At the GFN1-xTB (tight binding) level, fluorite-type CoSi2 ((001) in-plane biaxial strain of +2%) shows a V/N of 13.9 Å³ per atom. In the lab, unstrained CoSi2 (Fm-3m) shows a volume of 12.87 Å³/atom (diffraction).
According to DFT (r2SCAN), orthorhombic AgAlO2 has a V/N of 12.7 Å³ per atom. Experiment gives AgAlO2 (Pna21) a volume of 12.73 Å³/atom (diffraction).
According to PET-OMat-S (machine-learned potential), CuCoPd2As2 (space group P-4m2, no. 115) has a V/N of 14.6 Å³ per atom.
At the MACE-MPA-0 (machine-learned potential) level, Fe3CoSn8 (space group P422, no. 89) shows a V/N of 19.0 Å³ per atom.
At the HSE06+D3 level, TiSe2Br2 (space group C2/m, no. 12) shows a V/N of 26.0 Å³ per atom.
At the hybrid DFT (HSE06) level, ZrMoCo4 (space group F-43m, no. 216) shows a V/N of 12.4 Å³ per atom.
At the hybrid DFT (HSE06) level, BaSrY4O8 (space group F-43m, no. 216) shows a V/N of 17.1 Å³ per atom.
At the vdW-DF level, HgP2 (space group P6_3/mmc, no. 194) (under 4 GPa) (remark: doubtful: it relaxed to a cell whose proportions differ from the given one's by over 8%) shows a V/N of 20.7 Å³ per atom.
According to r2SCAN+SOC, SnO2 (space group Pbca, no. 61) has a V/N of 12.6 Å³ per atom. Experimentally, SnO2 (P42/mnm) has a volume of 11.91 Å³/atom (diffraction).
According to hybrid DFT (HSE06), CoPb2 (space group I4/mcm, no. 140) has a V/N of 20.3 Å³ per atom.
According to DFT (r2SCAN), W2S3Se (space group Imm2, no. 44) has a V/N of 19.1 Å³ per atom.
At the OFR2 level, VRh (space group Pm-3m, no. 221) shows a V/N of 13.7 Å³ per atom. Experimentally, VRh (P4/mmm) has a volume of 13.58 Å³/atom (diffraction).
At the DFT (PBEsol) level, ZrAgAl (space group Amm2, no. 38) (remark: doubtful: it relaxed to a cell whose proportions differ from the given one's by over 8%) shows a V/N of 18.2 Å³ per atom.
At the DFT (PBEsol) level, Rb2KPdCl5F (space group Cm) shows a V/N of 26.6 Å³ per atom.
According to DFT (PBEsol), LuC3O6H3 (space group R3m, no. 160) has a V/N of 9.0 Å³ per atom.
According to HISS, Mn2FeAl (space group P4/mmm, no. 123) (remark: doubtful: it relaxed to a cell whose proportions differ from the given one's by over 8%) has a V/N of 15.5 Å³ per atom.